B2 RuAl ((001)-plane biaxial strain: +2.4%) was studied in DFT-PBEsol (remark: doubtful), where its strain energy equals 15.79 meV/atom.
AgCuV₂O₄ in No. 8 was studied in PBE+U, where its net magnetization equals 0.5 Bohr magnetons per atom.
In₂BAlN₄ in No. 82 was studied in HSE06@PBE, where its calculated electronic band gap equals 2.5 eV.
Within DFT-PBE, Si in Ia-3 is found to have an average volume per atom of 19 Å³ per atom. As measured, it has a volume of 18.26 Å³/atom (diffraction).
K₃TaO₈ in No. 121 ((001)-plane biaxial strain: +1.5%) was studied in DFT-PBEsol, where its lowest zone-center optical phonon frequency (negative if imaginary) equals 28.10 cm^-1, its average high-frequency dielectric constant equals 2.722, its n_∞ (orientational average) equals 1.650 and its optical anisotropy Δn (n_e − n_o) equals 0.010.
InAl2 in I4/mmm (at 8 GPa) was studied in PET-OMAD-S (machine-learned potential), where its average volume per atom equals 17 Å³ per atom.
Within DFT (LDA), MgCoGeO₄ in No. 74 ((010)-plane biaxial strain: +1%, cell clamped out of plane) is found to have a maximum atom-resolved spin moment of 2.494 μ_B.
ScTaO4 in P21 (+0.5% uniaxial strain along [100]) was studied in DFT-PBE, where its lattice parameter along the a axis equals 5.084 Å, its b lattice parameter equals 5.089 Å, its cell length c equals 5.272 Å, its D_calc equals 7.166 g/cm³, its mean nearest-neighbour distance equals 2.028 Å and its minimum first-shell distance around O equals 1.960 Å.
Within PBE0+D3(BJ)-ATM, AlGaV2Se8 in C2 (-1.5% biaxial strain in the (001) plane) is found to have a calculated minimum vertical band gap of 1.560 eV.
ZrHfC2 in P4/mmm was studied in DFT (r2SCAN), where its average volume per atom equals 13 Å³ per atom.
VNbO₄ in No. 119 ((100)-plane biaxial strain: +1%) was studied in DFT (LDA), where its net magnetization equals 0.3 Bohr magnetons per atom.
Sc₂AlBiO₆ in No. 146 ((0001)-plane biaxial strain: +2%) was studied in PET-MAD-S 1.6 (machine-learned potential), where its strain energy equals 10.52 meV/atom and its mean in-plane normal stress in the tension-positive convention equals 7.252 GPa.
Within DFT-PBEsol, Li₂BiSbF₁₂ in No. 2 is found to have an average volume per atom of 13 Å³ per atom.
Within DFT-PBE, Ba in No. 229 is found to have a compression modulus of 9 GPa. As measured, it has a bulk modulus of 10 GPa.
Within DFT-PBE, HfMoO₅ in No. 31 (+2.4% [010] uniaxial strain) is found to have a hole effective mass (harmonic mean over directions) of 1.644 m0, a strain energy of 6.123 meV/atom and a uniaxial normal stress (compression negative) of 5.888 GPa.
TiSiO4 in F-43m was studied in DFT (r2SCAN), where its average volume per atom equals 21 Å³ per atom.
Within DFT (r2SCAN), Ni₃Pd in No. 25 is found to have a mean density of states in a window of roughly ±0.2 eV centred on E_F of 1.603 states/eV per atom, an average electron speed at the Fermi level of 2.057 10⁵ m/s, a spin polarization near E_F of -83.19 % and a maximum atom-resolved spin moment of 0.849 μ_B.
KGe₂Br₅ in No. 140 was studied in DFT (r2SCAN), where its formation energy from the elements equals -1.1 eV atom⁻¹.
Li₂SrTa₂Te₇ in No. 139 was studied in DFT-PBEsol, where its lattice parameter along the a axis equals 5.597 Å, its cell length c equals 20.91 Å, its D_calc equals 6.879 g/cm³ and its mean nearest-neighbour distance equals 2.815 Å.
Within DFT-PBE, HfTiO₄ in No. 11 ((010)-plane biaxial strain: +2.4%, cell clamped out of plane) is found to have a mean nearest-neighbour distance of 1.923 Å, a minimum first-shell distance around Ti of 1.757 Å and a maximum first-shell bond length around titanium of 2.036 Å.
AgCuPt in No. 156 was studied in DFT-PBEsol, where its D_calc equals 14.12 g/cm³, its mean nearest-neighbour distance equals 2.636 Å, its lattice parameter along the a axis equals 2.740 Å, its cell length c equals 6.628 Å and its ⟨d⟩ from the Pt site to its 12 NNs equals 2.742 Å.
MgTe in No. 225 was studied in DFT (LDA), where its relative energy vs. the wurtzite polymorph equals -31.02 meV/atom.
Within DFT-PBEsol, CdHgSSe in No. 160 (under 2 GPa pressure) is found to have a lowest zone-center optical phonon frequency (negative if imaginary) of 23.88 cm^-1.
Li₂NiH₄ in No. 139 (fixed Li₂PdH₄ cell) was studied in hybrid DFT (HSE06), where its calculated minimum vertical band gap equals 2.448 eV.